Q: What does rev-vdW-DF2 give for PtSe<sub>8</sub>Ta<sub>2</sub>W [P-6m2]?
A: The mean atomic volume is 21.4 Å³ per atom.

Q: What does r2SCAN-L give for HfNi<sub>3</sub>Si<sub>4</sub> [Pm] (-3% equibiaxial strain in (010))?
A: The mean atomic volume is 13.3 Å³ per atom.

Task: estimate the PBEsol+U result for CaFeRaSe<sub>6</sub>Sr [F-43m].
Answer: mean atomic volume 27.2 Å³ per atom

Q: What does HSE06 hybrid DFT give for CeInPt<sub>4</sub> [F-43m] (-1% equibiaxial strain in (001))?
A: The mean atomic volume is 18.0 Å³ per atom.

Q: What does mBEEF give for As<sub>2</sub>Hg<sub>4</sub>Sr [R-3m]?
A: The mean atomic volume is 25.3 Å³ per atom.

Q: What does PET-OMat-S (machine-learned potential) give for As<sub>2</sub>Ca<sub>3</sub>CdN<sub>2</sub>Zn<sub>2</sub> [Pm]?
A: The mean atomic volume is 19.2 Å³ per atom.

Q: What does HSE06 hybrid DFT give for S<sub>3</sub>SnZn [R-3]?
A: The mean atomic volume is 23.1 Å³ per atom.

Q: What does DFT (PBEsol) give for Cd2SSe [R-3m]?
A: The mean atomic volume is 21.0 Å³ per atom.

Q: What does PET-OMat-S (machine-learned potential) give for As<sub>3</sub>Bi<sub>3</sub>Nb<sub>4</sub>Ta<sub>2</sub> [Cm] (+1.5% equibiaxial strain in (100))?
A: The mean atomic volume is 20.9 Å³ per atom.

Task: estimate the DFT (PBEsol) result for Ag5CoAl4 [P4/mmm].
Answer: mean atomic volume 15.5 Å³ per atom

Task: estimate the DFT (PBEsol) result for In7GaP2As6 [Pmm2].
Answer: mean atomic volume 26.8 Å³ per atom

Task: estimate the DFT (PBEsol) result for Ba7ScBi2O2 [I4/mmm].
Answer: mean atomic volume 35.7 Å³ per atom

Task: estimate the DFT (PBEsol) result for Co<sub>5</sub>CrTi<sub>6</sub> [Cmmm].
Answer: mean atomic volume 12.7 Å³ per atom

Task: estimate the r2SCAN meta-GGA result for NbNiRuSi<sub>3</sub> [R3m].
Answer: mean atomic volume 15.1 Å³ per atom

Q: What does r2SCAN+rVV10 give for Ag<sub>3</sub>Pt<sub>4</sub>Sn [I4/mmm]?
A: The mean atomic volume is 16.2 Å³ per atom.

Q: What does SCAN give for NaCl-type cadmium telluride (-1.5% equibiaxial strain in (110))?
A: The mean atomic volume is 27.4 Å³ per atom.
In the lab, unstrained CdTe (F-43m) shows a volume of 34.01 Å³/atom (diffraction).